Computed values

At the RPBE level, a sheet of ferrous iodide shows a theoretical E_gap of 0.00 eV.

According to DFT-HSE06, Bi1 I1 Si1 [P3m1] has a theoretical E_gap of 0.00 eV.

According to DFT-PBE, MgZn5S6 [P3m1] has a theoretical E_gap of 2.41 eV.

At the HSE06@PBE level, a sheet of Bi4 S3 Se3 shows a theoretical E_gap of 1.55 eV.

According to r2SCAN+D3(BJ), Tl2SbBi [P4/mmm] has a theoretical E_gap of 0.00 eV.

At the DFT-r2SCAN level, the titanium zirconium oxide TiZrO4 [Pc] shows a theoretical E_gap of 3.34 eV. When TiZrO4 (alloy, Pbcn) is measured, the band gap is 3.65 eV (diffuse reflectance at room temperature).

At the DFT-r2SCAN level, a sheet of cadmium mercury bromide CdHgBr4 (+3.2% in-plane uniaxial strain perpendicular to the shortest lattice vector) shows a theoretical E_gap of 2.61 eV.

At the PBE+D3(BJ) level, intermetallic Au7Cu3 [C2] (-1.5% (100) biaxial strain) shows a theoretical E_gap of 0.00 eV.

According to DFT-PBEsol, intermetallic CaSc2Sn2 [P4mm] (under 6 GPa) has a theoretical E_gap of 0.00 eV.

At the DFT-PBEsol level, the indium gallium aluminum selenide InGa2AlSe6 [Cm] shows a theoretical E_gap of 0.65 eV.

At the DFT-HSE06 level, Al1 As3 B2 [P-3m1] (under 0.5 GPa) shows a theoretical E_gap of 0.00 eV.

At the DFT-PBEsol level, L10 NiFe (+1.5% uniaxial strain parallel to [100]) shows a theoretical E_gap of 0.00 eV.

According to HSE06@PBE, cesium iodide [Pm-3m] (keeping the CsBr lattice) has a theoretical E_gap of 4.86 eV. In experiments on unstrained CsI (Pm-3m), the band gap is 6.2 eV.

At the DFT-PBE level, the barium strontium zirconium oxide BaSrZr2O6 [P4/mmm] (+1.6% [100] uniaxial strain, lateral dimensions fixed) shows a theoretical E_gap of 3.16 eV.

According to PBE0, Ge7 Si1 [P3m1] (-4.5% [0001] uniaxial strain, lateral dimensions fixed) (remark: doubtful: the step to a band edge, which was taken from another method's bands, may not hold here) has a theoretical E_gap of 0.44 eV.

According to DFT-HSE06, titanium orthosilicate [Cmmm] (-1.6% (010) biaxial strain) has a theoretical E_gap of 2.59 eV.

According to PBE0, Ge1 O4 Ti1 [Cmmm] (under 7.5 GPa) has a theoretical E_gap of 3.57 eV.

According to DFT-HSE06, scrutinyite (lead(IV) oxide) (+1% (100) biaxial strain) (remark: doubtful: the step to a band edge, which was taken from another method's bands, may not hold here) has a theoretical E_gap of 0.00 eV. When unstrained PbO2 (β, P42/mnm) is measured, the optical gap is 1.7 eV.

According to B3LYP, Ge1 Si1 [P21/m] (-1.2% (001) biaxial strain) has a theoretical E_gap of 1.59 eV. As measured, Si0.5Ge0.5 (alloy, amorphous) has an optical gap of 1.45 eV (film, hydrogenated a-Si,Ge:H, about 50 at.% Ge, glow discharge, Tauc plot).

According to DFT-PBEsol, intermetallic AlAgCu [Imma] (keeping the MgAgCu lattice) has a theoretical E_gap of 0.00 eV.

At the DFT-r2SCAN level, cubic perovskite lithium tantalate shows a theoretical E_gap of 2.81 eV. Experiment gives LiTaO3 (R3c) a band gap of 4.7 eV.

At the DFT-HSE06 level, wurtzite MgSe [P63mc] shows a theoretical E_gap of 3.65 eV. Measurements on MgSe (zinc blende, F-43m) find a band gap of 4.05 eV (300 K).

According to HSE06@PBE, the gallium aluminum nitride Ga3AlN4 [P-43m] (+1% (110) biaxial strain) has a theoretical E_gap of 3.65 eV. Measurements on Al0.25Ga0.75N (alloy) find an optical gap of 4.2 eV (film, nanostructure, 10 K, approximate absorption edge, waveguide layer in GaN quantum dot heterostructure, photoluminescence excitation).

At the DFT (LDA) level, Cd1 Cs2 O6 Se2 [R-3m] (+1.5% (10-10) biaxial strain) shows a theoretical E_gap of 3.87 eV.

According to MS2, Al2 In2 N3 P1 [Pm] (keeping the Ga2Al2N3P lattice) has a theoretical E_gap of 0.00 eV.

At the DFT-PBE level, S2 Se5 Sn8 Te1 [Pm] (keeping the Ge8S2Se5Te lattice) shows a theoretical E_gap of 0.00 eV.

At the PBE+D3(BJ) level, arsenic pentafluoride [I4/m] (under 2 GPa) shows a theoretical E_gap of 3.67 eV.

According to HSE06@PBE, CdZn3STe3 [Pm] (-1% biaxial strain in the (001) plane) has a theoretical E_gap of 1.50 eV.

According to HSE06@PBE, a sheet of hafnium disulphide has a theoretical E_gap of 2.12 eV.

According to DFT-HSE06, Ag6 Cr1 Ge1 S8 [Pm] (+1% (010) biaxial strain) has a theoretical E_gap of 0.71 eV.

According to DFT (LDA), the aluminum gallium oxide Al3GaO6 [R3] has a theoretical E_gap of 4.91 eV. In the lab, Al3GaO6 (alloy, R-3c) shows a band gap of 7.88 eV (film, XPS energy-loss onset).

According to HSE03, GeSiO4 [P321] has a theoretical E_gap of 5.58 eV.